DFT results

When Cu4BaN2 (P-1, triclinic) (NM calculation) is calculated with DFT (r2SCAN), the enthalpy of formation is -0.14 eV per atom.
We ran DFT (r2SCAN) on Zn2MgSe3 (010) (Imm2, orthorhombic) and found that its surface energy is 0.42 J/m2.
When FeMn2NaO4 (Pmn21, orthorhombic) is calculated with r2SCAN+U, the E(trial's own order) − E(lowest order found, collinear or not) is 0.0 meV per magnetic atom, the frozen-geometry noncollinear (NCL) energy gain is 0.0 meV per magnetic atom, the stabilisation energy of non-collinear magnetic order with respect to the lowest-energy collinear order is 0.0 meV per magnetic atom, the energy gain of noncoplanar order over the lowest coplanar or collinear state is 0.0 meV per magnetic atom, the ΔE = E(FM) − E(lowest order, noncollinear included) is 197 meV per magnetic atom and the magnetization allowing for noncollinear spins is 0.55 T.
We ran DFT (r2SCAN) on HfRhAg3O5 (Cc, monoclinic) and found that its crystallographic density Dx is 8.17 g/cm³, its decomposition energy (negative if stable) is 50 meV/atom and its cohesive energy is 4.89 eV per atom.
When CaBeC2O6 (P-421m, tetragonal) is calculated with G0W0 with the Bethe-Salpeter equation (from r2SCAN) (remark: estimated for the indirect exciton, with the direct one at 6.33 eV), the calculated G0W0+BSE optical gap is 6.19 eV.
We ran DFT (r2SCAN) on Y5C3As (Pbam, orthorhombic) and found that its enthalpy of formation is -0.73 eV per atom.
When Y4Ge (I4/mmm, tetragonal) is calculated with DFT (r2SCAN), the net spin moment is 0.00 μB/atom.
We ran DFT-PBEsol on the (071) surface of Ti3Nb2Fe3Ru2Sb5 (Imm2) and found that its surface energy is 1.83 J/m2.
We ran r2SCAN+rVV10 on Ni3Cu2S4 (P321, trigonal) and found that its cell volume per atom is 14.1 Å^3/atom.
We ran r2SCAN+U on PtCuY2Ba2O8 (Pnma, orthorhombic) and found that its enthalpy of formation is -2.64 eV per atom.
When Be8SiC5 (I-4m2, tetragonal) is calculated with AFQMC on cohesion (with the RPA's size correction), the E_coh (AFQMC) is 5.28 eV per atom and the correlation share of E_coh is 28 %.
When Ga2MnSi3 (Cmmm, orthorhombic) is calculated with DFT (r2SCAN), the crystallographic density Dx is 4.30 g/cm³, the decomposition energy (negative if stable) is 77 meV/atom, the cohesive energy is 3.86 eV per atom and the Fermi-level density of states is 0.22 per eV per atom.
When GeWO4 (Pnna, orthorhombic) is calculated with hybrid DFT (HSE06), the calculated electronic band gap is 2.21 eV.
We ran r2SCAN+U on Tc2Ti3O10 (I41md, tetragonal) and found that its calculated Eg (direct) is 0.98 eV.
We ran r2SCAN+rVV10 on Mn3VHf2 (P63/mmc, hexagonal) and found that its enthalpy of formation is -0.20 eV per atom.
When CoVP (Pnma, orthorhombic) is calculated with DFT (r2SCAN), the Young modulus is 353 GPa.
When Sc4Ba3O9 (P63/m, hexagonal) is calculated with hybrid DFT (HSE06), the calculated Eg (direct) is 4.96 eV, the crystallographic density Dx is 5.25 g/cm³ and the decomposition energy (negative if stable) is 49 meV/atom.
We ran HSE06+D3 on MoNb2O7 (C2/c, monoclinic) and found that its enthalpy of formation is -2.40 eV per atom.
When Ga5NiSr2Si (Cmcm, orthorhombic) is calculated with DFT (r2SCAN), the enthalpy of formation is -0.48 eV per atom.
We ran B3LYP on WTl2O6 (P321, trigonal) and found that its net spin moment is 0.00 μB/atom.
We ran DFT (r2SCAN) on V2Cr3Si (P3m1) and found that its maximum local magnetic moment is 2.22 μB, its magnetization is 0.40 T and its modulus of the electron spin polarization P(EF) is 39 %.
When Cu3AsS4 (I-42m, tetragonal) is calculated with r2SCAN+rVV10, the calculated electronic band gap is 0.00 eV. When it is measured, the band gap is 1.2 eV.
We ran DFT (r2SCAN) on Ir2Ag2O5 (Pmm2, orthorhombic) and found that its net spin moment is 0.00 μB/atom.
When NbTa2O8 (Cmm2, orthorhombic) is calculated with DFT (r2SCAN), the cell volume per atom is 14.3 Å^3/atom.
We ran hybrid DFT (HSE06) on FeVS2 (C2/c) and found that its calculated Eg (direct) is 1.90 eV.
We ran DFT (r2SCAN) on NiW3 (Cmmm, orthorhombic) and found that its enthalpy of formation is 0.10 eV per atom.
When PtRh2Zr (P4/mmm, tetragonal) is calculated with DFT (r2SCAN), the cell volume per atom is 15.5 Å^3/atom.
We ran r2SCAN linear response on Os2MgO6 (P42/mnm, tetragonal) (transition: Néel) and found that its Néel temperature in the mean-field approximation (linear response) is 1100 K, its θCW (linear response) is -1148 K, its spin-wave bandwidth (linear response) is 304 meV and its magnon velocity from linear response is 110.0 km/s.
We ran DFT (r2SCAN) on RhMo4B4 (C2/m, monoclinic) and found that its enthalpy of formation is -0.47 eV per atom.
We ran PBEsol+U+V on CuCr2O4 (I41/amd) (element: Cu) and found that its average Hubbard interaction ⟨U⟩ by the linear-response (LR) method is 8.90 eV, its average intersite interaction V with the ligands from linear-response theory is 1.15 eV and its d-projected weight at the valence-band maximum (VBM) within PBEsol+U+V is 26 %.
We ran r2SCAN+U on WMn3O6 (Pc, monoclinic) and found that its cell volume per atom is 11.1 Å^3/atom. In experiments on WMn3O6 (R-3), the volume is 11.96 Å³/atom (diffraction).
We ran hybrid DFT (HSE06) on MgNb2O6 (P3) and found that its calculated electronic band gap is 4.57 eV. Measurements on MgNb2O6 (Pbcn) find an optical gap of 4.2 eV (single crystal, 15 K, optical absorption edge).